Computed values

compound  symmetry  case  method  remark  result  lab value
Ru2NiPtO8  Immm, no. 71  on the lattice of Ru2PdPtO8  PET-OMat-S (machine-learned potential)  -  frequency of the lowest Γ-point optical mode (negative values denote imaginary frequencies) 161.9 cm-1  -
La2CuAl7  P4mm  -  DFT (r2SCAN)  -  density 4.325 g/cm³; mean nearest-neighbour distance 2.675 Å; lattice parameter along the a axis 4.317 Å; c 10.93 Å; average Cu-site bond length (5 nearest neighbors) 2.476 Å  -
monoclinic AlNbO4  C2/m  -1% biaxial strain in the (001) plane  DFT (r2SCAN)  -  frequency of the lowest Γ-point optical mode (negative values denote imaginary frequencies) 129.9 cm-1; ⟨ε_∞⟩ 3.890; long-wavelength index of refraction (isotropic average) 1.972  -
D022-Mn3Ga  I4/mmm  -  PBEsol+SOC  -  near-Fermi-level density of states (DOS, window half-width ≈ 0.2 eV) 0.767 states/eV per atom; largest single-site spin moment (m_max) 3.008 μ_B; largest absolute orbital contribution to an atom's magnetic moment 0.019 μ_B  ordered moment = 3 μB (powder, for Mn, neutron diffraction)
Ti2Ge  I4/mmm, no. 139  -  PBEsol+SOC  -  near-Fermi-level density of states (DOS, window half-width ≈ 0.2 eV) 0.697 states/eV per atom; average band velocity magnitude at E_F 2.212 10⁵ m/s  -
KYIn2I5Cl  P1, no. 1  -  PET-OMAD-S (machine-learned potential)  -  formation enthalpy -1.24 eV/atom  -
Y2H2SeS3  Pm, no. 6  -  MACE-MPA-0+D3(BJ) (machine-learned potential)  -  formation enthalpy -1.42 eV/atom  -
LiScRhSb  F-43m  -  DFT (PBEsol)  -  calculated band-gap energy 0.95 eV  -
Nb3Mo3AgAl  Pmm2, no. 25  -  DFT (PBEsol)  -  density 9.008 g/cm³; mean nearest-neighbour distance 2.555 Å; lattice parameter along the a axis 5.034 Å; lattice parameter b 5.072 Å; c 5.064 Å; average Ag-site bond length (12 nearest neighbors) 2.840 Å  -
MgZn2SSe2  Immm  -  DFT (r2SCAN)  doubtful  electron effective mass 0.26 mₑ  -
IrRh7  Fm-3m, no. 225  -  optB86b-vdW  -  near-Fermi-level density of states (DOS, window half-width ≈ 0.2 eV) 1.336 states/eV per atom  -
Ir2PtCuAl2  C2, no. 5  -  r2SCAN+rVV10  -  near-Fermi-level density of states (DOS, window half-width ≈ 0.2 eV) 0.445 states/eV per atom  -
Ti3Cu2Al3  P3m1, no. 156  -  EAM (force field)  -  atomic volume 17.4 Å3/atom  -
YRu2Ga2C  P4/mmm, no. 123  -  DFT (LDA)  -  formation enthalpy -0.44 eV/atom  -
BaMg3O4  Pm-3m, no. 221  -  rigid-ion Morse (force field)  -  B_0 92 GPa  -
YAu2Si2  I4/mmm, no. 139  -  PET-MAD-S 1.6 (machine-learned potential)  -  atomic volume 18.4 Å3/atom  -